DFT results

Crystal; Symmetry; Case; lab value; Method; Remark; Result
YZn; R-3m; -; YZn (Pm-3m): Debye temperature 307 K (from the elastic constants, on a single crystal); PET-OMAD-S (machine-learned potential); -; "Poisson's ratio (Hill average) 0.282; longitudinal speed of sound in a polycrystal 4.122 km/s; transverse speed of sound in a polycrystal 2.272 km/s; elastic Debye temperature 269.8 K"
Ag3Sn; Pm-3m; -; -; GGA-PBEsol; -; "Poisson's ratio (Hill average) 0.379; longitudinal speed of sound in a polycrystal 3.675 km/s; transverse speed of sound in a polycrystal 1.620 km/s; elastic Debye temperature 207.2 K"
LiF; Fm-3m; -; Poisson's ratio 0.214, longitudinal speed of sound 7.32 km/s, transverse speed of sound 4.29 km/s (298 K), Debye temperature 732 K (measured at about half the Debye temperature); GGA-PBE; -; "Poisson's ratio (Hill average) 0.218; longitudinal speed of sound in a polycrystal 7.111 km/s; transverse speed of sound in a polycrystal 4.270 km/s; elastic Debye temperature 691.9 K"
Cs2AgSbCl6 double perovskite; Fm-3m; -; -; GGA-PBEsol; -; "Poisson's ratio (Hill average) 0.345; longitudinal speed of sound in a polycrystal 3.367 km/s; transverse speed of sound in a polycrystal 1.637 km/s; elastic Debye temperature 177.3 K"
fcc silver; -; -; Poisson's ratio 0.37 (fcc), longitudinal speed of sound 3.63 km/s (ultrasonic), transverse speed of sound 1600 m/s, Debye temperature 214 K (from elastic constants); GGA-PBEsol; -; "Poisson's ratio (Hill average) 0.365; longitudinal speed of sound in a polycrystal 3.917 km/s; transverse speed of sound in a polycrystal 1.806 km/s; elastic Debye temperature 237.3 K"
zinc oxide; F-43m; -; "ZnO (P63mc): Poisson's ratio 0.34, transverse speed of sound 2945 m/s, or 2.945 km/s (single crystal, thickness shear mode); ZnO (hexagonal, point group 6mm, P63mc): longitudinal speed of sound 6400 m/s (single crystal, extensional mode); ZnO (wurtzite, P63mc): Debye temperature 416 K (extrapolated to 0 K)"; PET-OMAD-S (machine-learned potential); -; "Poisson's ratio (Hill average) 0.376; longitudinal speed of sound in a polycrystal 5.824 km/s; transverse speed of sound in a polycrystal 2.593 km/s; elastic Debye temperature 382.7 K"
C15 LaPt₂; -; -; Debye temperature 236 K; r²SCAN; -; "Poisson's ratio (Hill average) 0.319; longitudinal speed of sound in a polycrystal 4.062 km/s; transverse speed of sound in a polycrystal 2.095 km/s; elastic Debye temperature 257.6 K"
rock-salt scandium bismuthide; Fm-3m; -; -; PET-OMAD-S (machine-learned potential); -; "Poisson's ratio (Hill average) 0.243; longitudinal speed of sound in a polycrystal 3.573 km/s; transverse speed of sound in a polycrystal 2.081 km/s; elastic Debye temperature 231.6 K"
zinc-blende AlP; F-43m; -; microindentation hardness 5.5 GPa, Debye temperature 687 K (300 K); GGA-PBEsol; -; "Poisson's ratio (Hill average) 0.275; Vickers hardness (empirical estimate) 6.949 GPa; longitudinal speed of sound in a polycrystal 7.931 km/s; transverse speed of sound in a polycrystal 4.422 km/s; elastic Debye temperature 536.1 K"
niningerite (magnesium sulfide); -; -; -; GGA-PBEsol; -; "Poisson's ratio (Hill average) 0.215; longitudinal speed of sound in a polycrystal 7.498 km/s; transverse speed of sound in a polycrystal 4.519 km/s; elastic Debye temperature 574.3 K"
rock-salt barium telluride; Fm-3m; uniaxial strain ∥ [110]: -0.75%; -; GGA-PBEsol; -; "Poisson's ratio (Hill average) 0.268; longitudinal speed of sound in a polycrystal 3.279 km/s; transverse speed of sound in a polycrystal 1.847 km/s; elastic Debye temperature 176.2 K"
NaCl-type strontium sulfide; -; -; -; GGA-PBEsol; -; "Poisson's ratio (Hill average) 0.233; longitudinal speed of sound in a polycrystal 5.168 km/s; transverse speed of sound in a polycrystal 3.050 km/s; elastic Debye temperature 336.6 K"
rock-salt sodium chloride; -; -; Poisson's ratio 0.26 (single crystal, 300 K, isotropic average of handbook single-crystal elastic constants), longitudinal speed of sound 4.63 km/s (298 K), transverse speed of sound 2.591 km/s (NaCl structure, polycrystal, derived from elastic constants and density, VRH average), Debye temperature 281 K (298 K, calorimetric, room temperature fit); GGA-PBEsol; -; "Poisson's ratio (Hill average) 0.259; longitudinal speed of sound in a polycrystal 4.627 km/s; transverse speed of sound in a polycrystal 2.641 km/s; elastic Debye temperature 312.3 K"
wurtzite boron nitride; -; ε_biax = -1.6% in the (11-20) plane; "unstrained BN (cubic, F-43m): Poisson's ratio 0.12 (polycrystal, 298 K); unstrained BN (wurtzite, P63mc): longitudinal speed of sound 16000 m/s (orientational average, inelastic X-ray scattering), transverse speed of sound 11450 m/s, or 11.45 km/s (orientational average, inelastic X-ray scattering), Debye temperature 1400 K (300 K)"; GGA-PBEsol; -; "Poisson's ratio (Hill average) 0.139; longitudinal speed of sound in a polycrystal 16.41 km/s; transverse speed of sound in a polycrystal 10.63 km/s; elastic Debye temperature 1942 K"
Heusler TiRu₂Al; Fm-3m; -; -; GGA-PBEsol; -; "Poisson's ratio (Hill average) 0.308; longitudinal speed of sound in a polycrystal 6.569 km/s; transverse speed of sound in a polycrystal 3.460 km/s; elastic Debye temperature 481.8 K"
rock-salt BaO; Fm-3m; -; Poisson's ratio 0.297 (rock salt, 298 K, adiabatic, Hill average of single-crystal constants, ultrasonic pulse), longitudinal speed of sound 4.528 km/s (rock salt, 296 K, adiabatic, Hill average of single-crystal constants, ultrasonic pulse), transverse speed of sound 2.436 km/s (rock salt, single crystal, 298 K, Hill average from single-crystal constants, ultrasonic pulse), Debye temperature 291.6 K (rock salt, 298 K, from elastic constants, Hill average of single-crystal constants); GGA-PBEsol; -; "Poisson's ratio (Hill average) 0.293; longitudinal speed of sound in a polycrystal 4.571 km/s; transverse speed of sound in a polycrystal 2.474 km/s; elastic Debye temperature 299.5 K"
beta-lead fluoride; -; -; Poisson's ratio 0.333 (fluorite, 300 K, Hill average of single-crystal elastic constants, ultrasonic pulse), longitudinal speed of sound 3.431 km/s (fluorite, single crystal, 300 K, Hill average of single-crystal constants, ultrasonic pulse); GGA-PBEsol; -; "Poisson's ratio (Hill average) 0.358; longitudinal speed of sound in a polycrystal 3.700 km/s"
rock-salt scandium nitride; -; -; Debye temperature 721 K; GGA-PBEsol; -; "Poisson's ratio (Hill average) 0.190; longitudinal speed of sound in a polycrystal 9.971 km/s; transverse speed of sound in a polycrystal 6.167 km/s; elastic Debye temperature 906.7 K"
cubic diamond (carbon); -; P = 4 GPa; C (diamond, Fd-3m) at ambient pressure: Poisson's ratio 0.07 (CVD), longitudinal speed of sound 18000 m/s (average value), transverse speed of sound 12300 m/s, Debye temperature 2230 K; GGA-PBEsol; -; "Poisson's ratio (Hill average) 0.085; longitudinal speed of sound in a polycrystal 18.14 km/s; transverse speed of sound in a polycrystal 12.22 km/s; elastic Debye temperature 2240 K"
zinc-blende beryllium telluride; -; -; -; PET-OMAD-S (machine-learned potential); -; "Poisson's ratio (Hill average) 0.230; longitudinal speed of sound in a polycrystal 4.623 km/s; transverse speed of sound in a polycrystal 2.739 km/s; elastic Debye temperature 321.7 K"
rock-salt lithium hydride; -; -; Poisson's ratio 0.089 (polycrystal, 298 K, 7Li isotope, Voigt average of single-crystal constants, ultrasound), longitudinal speed of sound 10.15 km/s (polycrystal, 298 K, 7Li isotope, Voigt average of single-crystal constants, ultrasound), transverse speed of sound 7.18 km/s (polycrystal, 298 K, 6Li isotope, ultrasound), Debye temperature 936 K (0 to 298 K, calorimetric, average over temperature range); GGA-PBE; -; "Poisson's ratio (Hill average) 0.076; longitudinal speed of sound in a polycrystal 10.67 km/s; transverse speed of sound in a polycrystal 7.227 km/s; elastic Debye temperature 1174 K"
A15 Ta₃Au; Pm-3n; -; -; GGA-PBEsol; -; "Poisson's ratio (Hill average) 0.347; longitudinal speed of sound in a polycrystal 4.260 km/s; transverse speed of sound in a polycrystal 2.064 km/s; elastic Debye temperature 266.8 K"
rock-salt NaF; Fm-3m; -; Poisson's ratio 0.24 (cubic, 293 K, polycrystal average from single-crystal data), longitudinal speed of sound 5.666 km/s (isotropic speed), transverse speed of sound 3.34 km/s (rock salt, polycrystal), Debye temperature 492 K (cubic, single crystal); DFT-LDA; -; "Poisson's ratio (Hill average) 0.249; longitudinal speed of sound in a polycrystal 6.068 km/s; transverse speed of sound in a polycrystal 3.507 km/s; elastic Debye temperature 512.6 K"
beryllium chloride; P3₁21; -; -; GGA-PBEsol; doubtful; Poisson's ratio (Hill average) 0.231